GW (G0W0@r²SCAN) predicts that HgBeS2 (I-42d) has a calculated smallest valence-to-conduction band separation at the same k-point of 2.79 eV, a quasiparticle renormalization factor Z at the VBM of 0.77, a quasiparticle weight at the conduction band minimum of 0.79, a calculated energy gap including spin-orbit interaction of 2.78 eV and a calculated min. direct gap (incl. SOC) of 2.78 eV.
Experiment gives FeSi2 (Cmce) a smallest direct gap of 0.89 eV (β, 85 K, optical measurements). GW (G0W0@r²SCAN) predicts that orthorhombic FeSi2 (Cmce, orthorhombic) has a calculated smallest valence-to-conduction band separation at the same k-point of 1.20 eV, a quasiparticle renormalization factor Z at the VBM of 0.72 and a quasiparticle weight at the conduction band minimum of 0.70.
HSE06 predicts that triclinic C16H14N4O5 (P-1, triclinic) has a calculated smallest valence-to-conduction band separation at the same k-point of 3.46 eV and a calculated energy gap including spin-orbit interaction of 3.41 eV.
r2SCAN gives monoclinic Ra3RhO6 (C2/m, monoclinic) a calculated smallest valence-to-conduction band separation at the same k-point of 0.75 eV and a calculated energy gap including spin-orbit interaction of 0.54 eV.
HSE06 gives alpha-Na2S2 a calculated smallest valence-to-conduction band separation at the same k-point of 2.84 eV and a calculated energy gap including spin-orbit interaction of 1.90 eV.
HSE06 predicts that monoclinic LaAg2IrO6 (P21/c, monoclinic) has a calculated smallest valence-to-conduction band separation at the same k-point of 0.26 eV.
When BeSe (F-43m) is measured, the band gap is 4.0 eV. When BeSe (zincblende, F-43m) is measured, the smallest direct gap is 5.5 eV (direct gap at zone centre). HSE06 gives tetragonal BeSe (P4/nmm, tetragonal) a calculated smallest valence-to-conduction band separation at the same k-point of 3.50 eV, a calculated energy gap including spin-orbit interaction of 3.34 eV and a calculated min. direct gap (incl. SOC) of 3.34 eV.
HSE06 predicts that AuAmBr6 (C2/m) has a calculated smallest valence-to-conduction band separation at the same k-point of 1.26 eV.
Experimentally, CdSnAs2 (I-42d) has a band gap of 0.26 eV and a band gap of 0.26 eV (chalcopyrite, 0 K). HSE06 gives chalcopyrite CdSnAs2 a calculated smallest valence-to-conduction band separation at the same k-point of 0.28 eV, a calculated energy gap including spin-orbit interaction of 0.19 eV and a calculated min. direct gap (incl. SOC) of 0.19 eV.
HSE06 gives monoclinic C6H2F4 (C2/c, monoclinic) a calculated smallest valence-to-conduction band separation at the same k-point of 4.85 eV and a calculated energy gap including spin-orbit interaction of 4.85 eV.
HSE06 gives monoclinic Tl2PuO2Cl4 (C2/m, monoclinic) a calculated smallest valence-to-conduction band separation at the same k-point of 2.23 eV.
r2SCAN predicts that K2HfCl2F4 (C2/m) has a calculated smallest valence-to-conduction band separation at the same k-point of 6.30 eV and a calculated energy gap including spin-orbit interaction of 6.21 eV.
HSE06 gives rhombohedral K7(O2)6Cl (R-3, rhombohedral) a calculated smallest valence-to-conduction band separation at the same k-point of 2.36 eV.
r²SCAN+rVV10 gives monoclinic BiSAt (P21/m, monoclinic) a calculated smallest valence-to-conduction band separation at the same k-point of 1.72 eV, a calculated energy gap including spin-orbit interaction of 0.20 eV and a calculated min. direct gap (incl. SOC) of 0.47 eV.
HSE06 predicts that monoclinic Al2(Se2O5)(SeO3)2 (Pc, monoclinic) has a calculated smallest valence-to-conduction band separation at the same k-point of 4.73 eV and a calculated energy gap including spin-orbit interaction of 4.70 eV.
HSE06 predicts that orthorhombic Be2AmSi2O7 (Pmn21, orthorhombic) has a calculated smallest valence-to-conduction band separation at the same k-point of 2.72 eV and a calculated energy gap including spin-orbit interaction of 2.02 eV.
GW (G0W0@r²SCAN) gives 2H-BaMnO3 (P63/mmc) a calculated smallest valence-to-conduction band separation at the same k-point of 4.15 eV, a calculated energy gap including spin-orbit interaction of 3.93 eV, a quasiparticle renormalization factor Z at the VBM of 0.72 and a quasiparticle weight at the conduction band minimum of 0.72.
HSE06 gives monoclinic V2O3F (C2, monoclinic) a calculated smallest valence-to-conduction band separation at the same k-point of 2.06 eV.
HSE06 gives orthorhombic KLiZrO3 (Cmcm, orthorhombic) a calculated smallest valence-to-conduction band separation at the same k-point of 5.58 eV and a calculated energy gap including spin-orbit interaction of 5.27 eV.
HSE06 predicts that tetragonal FrRb4Au5 (P4/mmm, tetragonal) has a calculated smallest valence-to-conduction band separation at the same k-point of 1.75 eV, a calculated energy gap including spin-orbit interaction of 0.43 eV and a calculated min. direct gap (incl. SOC) of 1.35 eV.
HSE06 gives PbPtCrO6 (P-31c) a calculated smallest valence-to-conduction band separation at the same k-point of 1.42 eV and a calculated energy gap including spin-orbit interaction of 1.37 eV.
GW (G0W0@HSE06) gives trigonal Ge3Te2Se (P-3m1, trigonal) a calculated smallest valence-to-conduction band separation at the same k-point of 0.41 eV, a quasiparticle renormalization factor Z at the VBM of 0.79 and a quasiparticle weight at the conduction band minimum of 0.78.
r²SCAN+rVV10 gives tetragonal FrSn2Cl5 (I4/mcm, tetragonal) a calculated smallest valence-to-conduction band separation at the same k-point of 3.38 eV, a calculated energy gap including spin-orbit interaction of 3.23 eV and a calculated min. direct gap (incl. SOC) of 3.30 eV.
HSE06 predicts that Ta2OTe4Br10 (P-1) has a calculated smallest valence-to-conduction band separation at the same k-point of 1.46 eV, a calculated energy gap including spin-orbit interaction of 1.35 eV and a calculated min. direct gap (incl. SOC) of 1.50 eV.
HSE06 gives monoclinic K3BiPu2Se6 (C2/m, monoclinic) a calculated smallest valence-to-conduction band separation at the same k-point of 2.68 eV.
HSE06 predicts that triclinic C16H9MnO6 (P-1, triclinic) has a calculated smallest valence-to-conduction band separation at the same k-point of 3.59 eV and a calculated energy gap including spin-orbit interaction of 3.53 eV.
HSE06 gives monoclinic Tl2MoBr4Cl2 (C2/m, monoclinic) a calculated smallest valence-to-conduction band separation at the same k-point of 1.38 eV.
HSE06 predicts that orthorhombic AgSbSe (Pnma, orthorhombic) has a calculated smallest valence-to-conduction band separation at the same k-point of 0.63 eV, a calculated energy gap including spin-orbit interaction of 0.48 eV and a calculated min. direct gap (incl. SOC) of 0.48 eV.
HSE06 gives monoclinic CaY2RhO6 (P21/c, monoclinic) a calculated smallest valence-to-conduction band separation at the same k-point of 1.68 eV.
HSE06 gives orthorhombic Tl2Cu2GeTe4 (Fmm2, orthorhombic) a calculated smallest valence-to-conduction band separation at the same k-point of 0.70 eV, a calculated energy gap including spin-orbit interaction of 0.54 eV and a calculated min. direct gap (incl. SOC) of 0.57 eV.
HSE06 gives trigonal Mn2AtBr3 (P-3m1, trigonal) a calculated smallest valence-to-conduction band separation at the same k-point of 3.31 eV and a calculated energy gap including spin-orbit interaction of 2.73 eV.
HSE06 predicts that triclinic C22H28N2O4 (P-1, triclinic) has a calculated smallest valence-to-conduction band separation at the same k-point of 3.60 eV and a calculated energy gap including spin-orbit interaction of 3.54 eV.